Calculated properties

Task: estimate the HSE06 result for Y3AgAl3Ge2 [P-62m].
Answer: volume 20.4 Å³/atom

Task: estimate the MS2 result for La2AuGe [Fm-3m].
Answer: volume 26.1 Å³/atom

Q: What does PBEsol give for monoclinic Hf2GeSiO8 [C2/m, monoclinic]?
A: The volume is 10.6 Å³/atom.

Q: What does HSE03 give for ScSe2 [C2/m]?
A: The volume is 21.4 Å³/atom.

Q: What does r2SCAN give for CrTiWN3 [P3m1]?
A: The volume is 9.3 Å³/atom.

Task: estimate the HSE06 result for tetragonal MnNiCu2 [I-4m2, tetragonal].
Answer: volume 12.4 Å³/atom

Q: What does BLYP give for cubic LiTiRhPb [F-43m, cubic]?
A: The volume is 17.2 Å³/atom.

Experimentally, unstrained KTaO3 (Pm-3m) has a volume of 12.69 Å³/atom (298 K, diffraction).
Task: estimate the LDA result for perovskite KTaO3 (-2% [111] uniaxial strain).
Answer: volume 12.3 Å³/atom